At the PET-MAD-S 1.6 (machine-learned potential) level, MgCd2Zn2Se5 (I-4m2) (on the lattice of MgHg2Zn2Se5) (remark: without LO-TO splitting) shows a highest Γ-point phonon frequency of 318 1/cm.
At the DFT (LDA) level, SnSb2S2Te2 (R3m) (+1.6% uniaxial strain along [1-100]) shows an elastic strain energy of 1.257 meV per atom and an applied uniaxial stress (σ > 0 for tension) of 0.957 GPa.
At the MGGAC level, Cd$_{2}$Sn$_{2}$P$_{3}$Sb (C2, monoclinic) (under biaxial strain of +4.5% in the (010) plane, other dimensions fixed) shows a theoretical band gap of 0.72 eV.
According to DFT (r2SCAN), NaYOsH$_{6}$ (F-43m, cubic) (P = 8 GPa) has a V/N of 8.8 Å³ per atom.
At the MS-PBEl level, BiHBr$_{2}$ (P6$_{3}$/mmc, hexagonal) (remark: doubtful: it includes the strain energy of another functional's geometry) shows a heat of formation of -0.22 eV per atom.
According to DFT-PBEsol, CaNiCu4 (P-6m2) has a density of states N(E) averaged over approximately E$_{F}$ ± 0.2 eV of 0.361 states/eV per atom, a Hill shear modulus of 55.69 GPa, a VRH-averaged elastic modulus E of 144.0 GPa, a stiffness matrix element C11 of 174.4 GPa, a stiffness matrix element C12 of 73.95 GPa and a stiffness matrix element C13 of 81.62 GPa.
At the DFT (r2SCAN) level, Ta$_{4}$GeSiN$_{2}$ (P-6m2, hexagonal) shows a V/N of 13.7 Å³ per atom.
According to DFT (r2SCAN), Mo$_{2}$CuNi (Pmm2, orthorhombic) (lattice parameters set to Mo$_{2}$IrNi values) has a mean nearest-neighbour (NN) spacing of 2.621 Å and a mean Cu-site bond distance (CN = 12) of 2.696 Å.
According to DFT (r2SCAN), WMo$_{2}$ (Cmcm, orthorhombic) has a bulk resistivity at room temperature of 5.9 micro-ohm cm.
At the r2SCAN+SOC level, HfCuSn (P4/nmm, tetragonal) shows a heat of formation of -0.23 eV per atom.
According to DFT (r2SCAN), In$_{5}$Ga$_{3}$Sb$_{8}$ (I-4m2, tetragonal) has a density ρ of 5.555 g cm⁻³, a mean nearest-neighbour (NN) spacing of 2.728 Å, an a-axis length of 9.043 Å, a unit-cell edge length c of 12.85 Å, an average distance d$_{avg}$ from In to the 4 nearest atoms of 2.821 Å and an average distance d$_{avg}$ from Ga to the 4 nearest atoms of 2.697 Å.
At the HISS level, Sc2Te (I4/mmm) (-3% biaxial strain in the (001) plane) shows a V/N of 21.5 Å³ per atom.
At the DFT-PBEsol level, V$_{3}$CrB$_{8}$ (P6/mmm, hexagonal) shows a Poisson's ratio (Hill) of 0.179, a speed of sound (longitudinal, polycrystalline) of 10.68 km s⁻¹, a transverse elastic wave velocity in the polycrystal of 6.675 km s⁻¹ and a θ$_{D}$^el of 1113 K.
According to DFT-PBEsol, ScInZnSe$_{3}$ (Cmcm, orthorhombic) (under biaxial strain of +1% in the (010) plane) has an elastic strain energy of 1.255 meV per atom and an average in-plane stress (tensile positive) of 0.848 GPa.
At the DFT-PBEsol level, Ti$_{3}$WIr$_{2}$ (P4/mmm, tetragonal) shows a ρλ along the c-axis of 22.82 10⁻¹⁶ Ω m².
According to DFT-PBEsol, AlBN2 (R3m) (at 1.5 GPa) (remark: without LO-TO splitting) has a highest Γ-point phonon frequency of 1029 1/cm.
According to hybrid DFT (HSE06), KLiCdS$_{2}$ (P3m1, trigonal) has a theoretical smallest valence-to-conduction band gap at the same k-point of 2.728 eV.
At the HSE06+D3(BJ) level, 1T-PtSe$_{2}$ (P-3m1, trigonal) (shear strain of +2.25% between the [11-20] and [0001] directions) (remark: doubtful: it relaxed to a cell whose proportions differ from the given one's by over 8%) shows a lowest Γ-point phonon frequency excluding acoustic modes (imaginary reported as negative) of 187.3 1/cm.
According to DFT (r2SCAN), Cd$_{5}$ZnSTe$_{5}$ (P3m1, trigonal) (remark: without LO-TO splitting) has a highest Γ-point phonon frequency of 273 1/cm.
According to DFT-PBEsol, MgCd$_{2}$Sn (P4/mmm, tetragonal) (remark: without LO-TO splitting) has a highest Γ-point phonon frequency of 184 1/cm.
According to EAM (force field), Pt4AgTi3Cu2 (Pmmm) has a Hill shear modulus of 45.81 GPa, a VRH-averaged elastic modulus E of 125.5 GPa, a highest Γ-point phonon frequency of the simulation cell of 260.1 1/cm, a Poisson's ratio (Hill) of 0.370, a speed of sound (longitudinal, polycrystalline) of 4.173 km s⁻¹ and a transverse elastic wave velocity in the polycrystal of 1.897 km s⁻¹.
At the DFT (r2SCAN) level, Al2S2Se (Imm2) shows a density ρ of 2.867 g cm⁻³, a mean nearest-neighbour (NN) spacing of 2.300 Å, an a-axis length of 3.694 Å, a lattice parameter b of 11.45 Å, a unit-cell edge length c of 5.398 Å and a mean Al-site bond distance (CN = 4) of 2.302 Å.
According to r2SCAN+rVV10, Pb$_{2}$P$_{2}$Te$_{5}$ (P-3m1, trigonal) has a V/N of 29.1 Å³ per atom.
According to DFT-PBEsol, Hf$_{2}$ZrTiN$_{4}$ (Cmmm, orthorhombic) (remark: doubtful: the k-mesh, or the interpolation on it, may be too coarse) has a density of states N(E) averaged over approximately E$_{F}$ ± 0.2 eV of 0.378 states/eV per atom.
At the DFT (r2SCAN) level, Ni$_{5}$Si (Cmmm, orthorhombic) shows a net spin moment of 0.31 μ_B/atom.
At the DFT-PBEsol level, Li$_{3}$EuBi$_{2}$S$_{6}$ (C2/m, monoclinic) (remark: without LO-TO splitting) shows a highest Γ-point phonon frequency of 272 1/cm.
Experimentally, unstrained Mn2CoSn (F-43m) has a saturation moment per atom of 0.745 μB (polycrystal, 5 K, SQUID). At the DFT (r2SCAN) level, Mn2CoSn (F-43m) (-2% biaxial strain in the (111) plane) (remark: doubtful: a reported test of magnetic order or of stability may not show what is said of it) shows a net spin moment of 2.24 μ_B/atom.
At the rVV10 level, MnZnTe2 (P-4m2) shows a highest Γ-point phonon frequency of the simulation cell of 212.6 1/cm and a maximum spin magnetic moment on a single atom of 3.882 μ_B.
According to DFT (r2SCAN), Ta2Se3 (P21/m) (-1% biaxial strain in the (010) plane) has a lowest Γ-point phonon frequency excluding acoustic modes (imaginary reported as negative) of 70.85 1/cm.
At the DFT-PBEsol level, HfNb$_{2}$ (Cmcm, orthorhombic) (lattice parameters set to TiNb$_{2}$ values) shows a density of states N(E) averaged over approximately E$_{F}$ ± 0.2 eV of 1.205 states/eV per atom.
At the DFT (r2SCAN) level, CdHg$_{5}$S$_{2}$Se$_{4}$ (P1, triclinic) shows a lowest Γ-point phonon frequency excluding acoustic modes (imaginary reported as negative) of 19.15 1/cm.
According to DFT (LDA), CaGa2Se2Te2 (C2) has an orientationally averaged effective hole mass (harmonic average) of 1.021 m_0.